- Sc₂TaNbO₈ in C2, no. 5: GGA-PBE heat of formation -3.08 eV atom⁻¹
- VSe2 in P-3m1, sheet, 2 layers: LDA (remark: not the ground state) DOS within ~0.2 eV of EF 0.761 states/eV per atom, largest atomic spin magnetic moment 0.001 Bohr magnetons
- SiCO₄(110) in C222₁, no. 20, film thickness 9.0 Å: PBE+D3 EA 4.32 eV
- B2 MgLi(110) in Pm3̄m, no. 221, film thickness 19.4 Å: MEAM (force field) surface energy per unit area 0.58 J/m²
- ZnGeS₃ in R3c, no. 161: PET-MAD-S 1.6+D3(BJ) (machine-learned potential) heat of formation -0.46 eV atom⁻¹
- orthorhombic iridium monosilicide(100), film thickness 11.1 Å: r²SCAN (remark: doubtful: it includes the strain energy of another functional's geometry) surface energy per unit area 2.77 J/m²
- zinc-blende GaP in F-43m, (110) surface, 11.7 Å film: PBE+D3(BJ) valence band maximum below the vacuum level 5.34 eV [measured: ionisation energy 6.01 eV ((110) face)]
- θ-Al2O3 in C2/m, (110) surface, 8.6 Å film: SevenNet-l3i5 (machine-learned potential) surface energy per unit area 1.79 J/m² [measured: Al2O3 (phase not stated): mean surface energy 0.905 J/m² (polycrystal)]
- zinc-blende SiGe(110), film thickness: 21.5 Å, termination: H: PET-OMAD-S (machine-learned potential) E_surf with the bulk solid and H₂ molecules as reference states 0.233 J/m²
- WVS₄ in P6̄m2, no. 187: PBE+D3(BJ) lattice constant a 3.147 Å, c 11.86 Å
- Y₂ScNbO₇(010) in Cm, no. 8, film thickness 14.4 Å: SevenNet-l3i5 (machine-learned potential) surface energy per unit area 1.18 J/m²
- tantalum disulphide (TaS₂) in R3̄m, no. 166, nanosheet, 5 monolayers: vdW-DF2 cleavage energy 0.32 J/m²
- PtNiGe₂(010) in Pmc2₁, no. 26, film thickness 12.1 Å: GGA-PBE average nearest-neighbor distance 2.422 Å, height difference between the highest and lowest nuclei in the film 10.68 Å, smallest interatomic separation 2.397 Å
- PdSe2 in Pa-3: LDA DOS within ~0.4 eV of EF 0.556 states/eV per atom
- RuCu₃Al₈ in C222, no. 21, Zn(Cu) (site 2 of 3), 1/9 substitution: GGA-PBEsol DOS within ~0.4 eV of EF 0.389 states/eV per atom
- CdZn₂S₂Se in I4̄m2, no. 119, neutral V(Cd), 30-atom simulation cell, with respect to the elemental phases: LDA (remark: doubtful: it includes the strain energy of another functional's geometry) defect formation enthalpy ΔHf 3.96 eV
- FeB-type YPt(010) in Pnma, no. 62, film thickness 4.5 Å: r2SCAN+rVV10 theoretical band gap 0.00 eV
- S phase (MgCuAl₂): GGA-PBE DOS within ~0.2 eV of EF 0.275 states/eV per atom
- Mn₂NiAg(110) in P4/mmm, no. 123, film thickness 6.1 Å: MACE-MPA-0 (machine-learned potential) surface energy per unit area 1.36 J/m²
- rock-salt TiN in Fm-3m, (110) surface, 4.5 Å film: MACE-MPA-0 (machine-learned potential) surface energy per unit area 2.84 J/m²
- WSiC2 in P63mc: optB86b-vdW DOS within ~0.4 eV of EF 0.399 states/eV per atom
- NbWGe2Si2, (100) film, about 12 Å thick (on the ordered crystal's own axes), with Pt for the outermost Ge: r²SCAN DOS within ~0.2 eV of EF 0.466 states/eV per atom
- SrCaTi₂O₆(100) in I4̄2m, no. 121, film thickness 8.1 Å: r²SCAN surface energy per unit area 1.17 J/m²
- half-Heusler ScNiSb in F4̄3m, no. 216, neutral Scᵢ, 24-atom simulation cell, with respect to the elemental phases: r²SCAN defect formation enthalpy ΔHf 2.81 eV
- Fe₃PtNi₈ in Pmmm, no. 47, Co(Ni) (site 1 of 5), doped with 6.25% cobalt: GGA-PBEsol DOS within ~0.4 eV of EF 0.850 states/eV per atom, spin polarization P close to the Fermi level -52.38 %, net spin magnetisation per cell 29.47 Bohr magnetons, largest atomic spin magnetic moment 2.900 Bohr magnetons
- TaGeSi(0001) in P3₂12, no. 153, film thickness 6.6 Å: GGA-PBEsol DOS within ~0.2 eV of EF 0.772 states/eV per atom
- WMoO₄ in Cm, no. 8, nanosheet, 1-layer-thick film: PBE+D3(BJ) average nearest-neighbor distance 2.038 Å, thickness excluding van der Waals radii 2.470 Å, lattice constant a 2.826 Å, b 4.894 Å
- Ba₂Sr₂HfZr₃O₁₂ in P4mm, no. 99: optB86b-vdW (remark: doubtful: it includes the strain energy of another functional's geometry) E_mix (ref. BaSrHf₂O₆ and BaSrZr₂O₆, both P4/mmm) 0.106 meV/atom
- ZrMoN2 in P-6m2, (11-20) surface, 5.9 Å film: GGA-PBEsol DOS within ~0.2 eV of EF 0.698 states/eV per atom
- CaLaAlO4 in I4mm, (100) surface, 5.6 Å film: r²SCAN surface energy per unit area 1.57 J/m²
- WMo(010) in Cmmm, no. 65, film thickness 4.5 Å: optB88-vdW WF 4.39 eV
- RhCo in P-6m2, (11-20) surface, 3.9 Å film: GGA-PBEsol largest atomic spin magnetic moment 1.977 Bohr magnetons